DFT results

PdCd3 [Pm-3m], (111) surface, 4.8 Å film by vdW-DF-cx (remark: doubtful: it includes the strain energy of another functional's geometry) → surface energy per unit area 0.97 J/m^2
NaSnSb [P63mc] by rSCAN → calculated energy band gap 0.18 eV
Fe4Co3Ni [P4/mmm, #123] by EAM (force field) → G_Hill 61.31 GPa, VRH Young's modulus 164.3 GPa, c11 198.6 GPa, c12 157.6 GPa, c13 157.7 GPa, c33 198.6 GPa
BaCdSbF (100) surface [P4/nmm, #129], 9.3 Å film by HSE06@PBE → calculated energy band gap 1.31 eV
LaSiGeTaO8 [I-4m2, #119] by PBEsol → mixing enthalpy with respect to I-4m2 LaSi2TaO8 and I-4m2 LaGe2TaO8 11.69 meV atom⁻¹
Be2MnCo [Fm-3m, #225] by PBEsol → electronic density of states near the Fermi level (within about 0.4 eV) 0.447 states/eV per atom, spin polarisation near the Fermi level -31.25 %, largest atomic spin magnetic moment 2.604 μ_B
Tl2TiF6 [P-3m1, #164] by PBEsol → calculated energy band gap 3.81 eV
gallium selenide (GaSe) [P-6m2, #187], two-dimensional structure, 3 layers by r²SCAN+D3(BJ) → ionization potential 5.56 eV [experiment: GaSe (P-6m2): ionisation energy = 5.4 eV (ultraviolet photoemission in ultrahigh vacuum)]
Ti2AlAs (100) surface [Imm2, #44], 6.9 Å film by PBE → electronic density of states near the Fermi level (within about 0.2 eV) 0.981 states/eV per atom
chromium(III) oxychloride (CrOCl), two-dimensional structure by PBEsol → calculated widest DOS gap near the Fermi level EF 0.630 eV, calculated energy separation between the highest filled and lowest empty states 0.630 eV
reidite (zirconium silicate), (001) face, 10.5 Å film by HSE06@PBE → electron affinity χ 2.46 eV
dibarium nitride (Ba2N) [R-3m, #166], (10-11) face, 16.8 Å film by PW91 → electronic density of states near the Fermi level (within about 0.2 eV) 0.589 states/eV per atom